Simulation summary

When Ga₅AlSb₆ in Pm is calculated with PBEsol, the V/N is 28.7 A^3/atom.
When L12 LaPb3 in Pm-3m is calculated with PBE+D3, the bulk modulus K is 50 GPa.
We ran PBEsol on Ti₂CoCu in P4/mmm and found that its lattice constant a is 2.925 Å, its unit-cell parameter c is 6.231 Å, its ρ_calc is 6.796 g/cm3 and its mean nearest-neighbour (NN) spacing is 2.569 Å.
We ran PBE on L12 MnNi₃ (-1.5% biaxial strain parallel to (001)) and found that its V/N is 11.2 A^3/atom. When unstrained MnNi3 (Pm-3m) is measured, the volume is 11.60 Å³/atom (diffraction).
We ran AM05 on rock-salt LaTe in Fm-3m and found that its D(E) averaged from about 0.2 eV below to about 0.2 eV above EF is 0.748 states/eV per atom and its average Fermi velocity is 5.952 10⁵ m/s.
We ran PBE on Au₈O₃S in P4̄2m and found that its computed band-gap energy is 0.41 eV.
We ran r2SCAN on HfNbCN in R3m and found that its lattice constant a is 3.188 Å, its unit-cell parameter c is 15.70 Å, its ρ_calc is 10.72 g/cm3 and its mean nearest-neighbour (NN) spacing is 2.242 Å.
When ScInAlN3 in Imm2 (-0.5% uniaxial strain along [100]) is calculated with PET-OMat-S+D3(BJ) (machine-learned potential), the strain energy per atom is 0.357 meV per atom and the uniaxial normal stress (compression negative) is -2.091 GPa.
We ran SevenNet-l3i5 (machine-learned potential) on Au2BC2 in I4/mmm and found that its C11 is 183.6 GPa, its C12 is 152.4 GPa, its C13 is 29.41 GPa, its C33 is 40.59 GPa and its C44 is -11.23 GPa.
We ran PBE on TaNbMo2 in Pmmm and found that its D(E) averaged from about 0.2 eV below to about 0.2 eV above EF is 0.641 states/eV per atom, its average Fermi velocity is 6.916 10⁵ m/s, its Voigt–Reuss–Hill shear modulus is 74.69 GPa, its Hill-averaged Young's modulus is 201.2 GPa, its Hill-averaged Poisson ratio is 0.347 and its polycrystalline longitudinal elastic wave velocity vl is 5.288 km/s.
When La₃AgSiS₇ in P6₃ (-0.5% biaxial strain parallel to (0001)) is calculated with PBE+D3(BJ), the computed band-gap energy is 1.91 eV.
We ran PBE on Ge₂CO₆ in C222 (at the lattice parameters of Si₂CO₆) and found that its mean nearest-neighbour (NN) spacing is 1.511 Å and its avg. NN distance at the Ge site (4 neighbors) is 1.704 Å.
We ran r2SCAN on Zn2SSe in P3m1 (+1% biaxial strain in the (0001) plane) and found that its lowest ω_opt(Γ) (< 0 if imaginary) is 63.11 cm^-1.
We ran PBEsol on ordered ZnS₀.₅Te₀.₅ in P3m1 (pressurized to 1.5 GPa) and found that its V/N is 23.4 A^3/atom.
We ran MACE-MPA-0 (machine-learned potential) on a two-dimensional crystal of ZrSnS₄ (uniaxial strain of -1% in the sheet plane, transverse to the shortest primitive vector) and found that its lowest ω_opt(Γ) (< 0 if imaginary) is 51.94 cm^-1.
When NaPt₂ in Fd3̄m (at the lattice parameters of NaAg₂) is calculated with PBE, the lowest ω_opt(Γ) (< 0 if imaginary) is 56.39 cm^-1.